At the r2SCAN + spin-orbit coupling level, holes in La2GeWO8 (I-4) (remark: The holes are so heavy that they may hop rather than move in bands, which the calculation assumes) shows a thermopower at 900 K for a doping level of 1e+18 cm⁻³ of 867 uV/K, a thermopower at 900 K for a doping level of 1e+19 cm⁻³ of 669 uV/K, a thermopower at 900 K for a doping level of 1e+20 cm⁻³ of 470 uV/K and a thermopower at 900 K for a doping level of 1e+21 cm⁻³ of 272 uV/K.
At the HSE level, Zn 2p3/2 core electrons in ordered ZnTe0.75Se0.25 (P-43m) shows a binding energy EB (E_VBM = 0) of 1018.67 eV.
At the r²SCAN level, LaFeGe3 (I4mm) shows an rms displacement of La along c at 298 K of 0.083 Å, a root mean square atomic displacement (La, ⊥ c, 298 K) of 0.082 Å, an rms displacement of Fe along c at 298 K of 0.074 Å, a root mean square atomic displacement (Fe, ⊥ c, 298 K) of 0.071 Å, an rms displacement of Ge along c at 298 K of 0.085 Å and a root mean square atomic displacement (Ge, ⊥ c, 298 K) of 0.090 Å.
According to r2SCAN+rVV10 and r2SCAN, NH4BAsO4F (Cc) (remark: signs depend on the cell's orientation) has a piezoelectric matrix element d31 (strain-charge form) of -0.5 pC/N, a piezoelectric matrix element d32 (strain-charge form) of 0.6 pC/N, a piezoelectric matrix element d33 (strain-charge form) of -3.5 pC/N and a piezoelectric matrix element d35 (strain-charge form) of -1.8 pC/N.
At the r²SCAN level, Ba1 Lu2 O4 (Pnma) (at a temperature of 600 K) shows a lattice contribution to the thermal conductivity of 3.5 W/(m·K), an isotopically pure lattice thermal conductivity of 3.5 W/(m·K), a lattice thermal conductivity of a polycrystal with 100 nm grains of 2.8 W/(m·K), a lattice thermal diffusivity of 1.3 mm²/s, a CV per unit volume of 2.67 MJ/(m³ K) and a heat-capacity-weighted anharmonic phonon linewidth as a percentage of frequency of 4.7.
At the r2SCAN and r2SCAN+rVV10 level, Al1 La3 Te6 (Cmc2_1) shows a static relative permittivity of 14.
According to r2SCAN + spin-orbit coupling, holes in Ca2Bi2O2S3 (C2/m) has a peak relaxation-time-normalized power factor at room temperature with S at least 100 μV K⁻¹ in absolute value of 4.8 ×10¹⁰ W/(m K² s) and a peak relaxation-time-normalized power factor at 600 K with S at least 100 μV K⁻¹ in absolute value of 15 ×10¹⁰ W/(m K² s).
At the r²SCAN level, Ca3Al2As4 (Pnnm) (at 300 K) shows a median heat-carrier speed in the least thermally conductive direction of 1.5 km s⁻¹ and a median lifetime of phonons carrying heat along the worst-conducting direction of 11 ps.
According to r2SCAN+rVV10 and r2SCAN, Ag6 S8 Ta1 V1 (P-4m2) has a maximum thickness-shear-mode (TSM) coupling coefficient k² of 0.7 %, a maximum e31,f of 0.08 C m⁻² and an energy-harvesting figure of merit FOM_max of 0.12 GPa.
At the HSE06 + spin-orbit coupling level, Ga1 Ni2 Sb1 Zr2 (I-42d) shows an undoped conductivity σ divided by scattering time τ at 600 K of 0.015 ×10¹⁸ per Ω m s and an undoped conductivity σ divided by scattering time τ at 900 K of 0.29 ×10¹⁸ per Ω m s.
At the r2SCAN+U level, Co1 Ni1 O6 Te2 (C2) (remark: without LO-TO splitting) shows a highest Γ-point phonon frequency of 732 1/cm.
At the r2SCAN and r2SCAN+rVV10 level, monoclinic CsSnCl3 (P2_1/c) shows a static relative permittivity of 8.
According to r2SCAN + spin-orbit coupling, holes in La2HfO5 (C2/c) has a thermopower at 900 K for a doping level of 1e+18 cm⁻³ of 827 uV/K, a thermopower at 900 K for a doping level of 1e+19 cm⁻³ of 628 uV/K, a thermopower at 900 K for a doping level of 1e+20 cm⁻³ of 430 uV/K and a thermopower at 900 K for a doping level of 1e+21 cm⁻³ of 233 uV/K.
At the r2SCAN+rVV10 and r2SCAN level, F2 O3 Te2 (P-1) shows a frequency of the strongest Raman-active phonon of 686 1/cm, a Raman peak area percent (strongest line) of 20, a scattering efficiency of the strongest Raman line of 490 ×10⁻⁹ per cm per sr, a total Raman efficiency S_tot of 2400 ×10⁻⁹ per cm per sr and an average electronic dielectric constant of 4.02.
At the r²SCAN level, Al3 La1 O6 (C2/c) shows a max. phonon frequency of 1016 1/cm and a highest long-wavelength LO phonon frequency ωLO of 1016 1/cm.
At the r²SCAN level, Hf1 Se1 Si1 (P4/nmm) shows an atomic volume of 19 Å³ per atom. Measurements on it find a volume of 18.27 Å³/atom (diffraction).
At the r2SCAN + spin-orbit coupling level, CB electrons in Cl1 I1 Sn1 (Pnma) shows a thermopower at 600 K for a doping level of 1e+18 cm⁻³ of -616 uV/K, a thermopower at 600 K for a doping level of 1e+19 cm⁻³ of -419 uV/K, a thermopower at 600 K for a doping level of 1e+20 cm⁻³ of -228 uV/K and a thermopower at 600 K for a doping level of 1e+21 cm⁻³ of -85 uV/K.
At the r2SCAN+U level, F6 Fe1 Li1 Rb2 (Fm-3m) shows a root-mean-square displacement of Rb along one axis at 298 K of 0.111 Å, a root-mean-square displacement of Li along one axis at 298 K of 0.187 Å, a root-mean-square displacement of Fe along one axis at 298 K of 0.091 Å and a root-mean-square displacement of F along one axis at 298 K of 0.117 Å.
At the r²SCAN level, Cl2 Eu2 O3 Si1 (I4/m) (at a temperature of 300 K) shows a median mean free path of heat-carrying phonons of 14 nm, a median phonon group velocity (heat-carrying modes) of 1.8 km s⁻¹ and a median phonon scattering time for heat-carrying modes of 5.1 ps.
At the r²SCAN level, BiMg2InO6 (R3) shows a frequency of the most intense IR-active phonon of 452 1/cm, a band strength A of the most intense IR absorption of 2167 km/mol, an infrared intensity sum of 6562 km/mol and a maximum polar LO phonon wavenumber of 647 1/cm.
At the r2SCAN+rVV10 level, As4 Cd2 Ge1 Sn1 (I-4) (at a temperature of 300 K) shows a cubic anharmonic force as a percentage of the harmonic force at classical thermal displacements of 18, a percent of heat-carrying phonon scattering due to four-phonon processes of 17 and a percentage of lattice thermal conductivity from wave-like tunnelling of 1.
At the r²SCAN level, AuOCl (R-3) shows an electron polaron coupling constant α of 0.484, an Eb (electron polaron) of 20 meV, a polaron effective mass m*p (electron) of 1.2 mₑ and an average longitudinal optical (LO) phonon energy of 42 meV.
At the r2SCAN and PBEsol+U level, NiAsF (P21) shows a stiffness matrix element C44 of 62.5 GPa, a stiffness matrix element C55 of 34.3 GPa, a stiffness matrix element C66 of 52.7 GPa, a stiffness matrix element C15 of -0.3 GPa, a stiffness matrix element C25 of -3.8 GPa and a stiffness matrix element C35 of -1.6 GPa.
According to r²SCAN, Ba1 Nb4 O6 (P4/mmm) has a mean vibrational wavenumber of the Ba sublattice of 99 1/cm, a mean vibrational wavenumber of the Nb sublattice of 221 1/cm and a mean vibrational wavenumber of the O sublattice of 422 1/cm.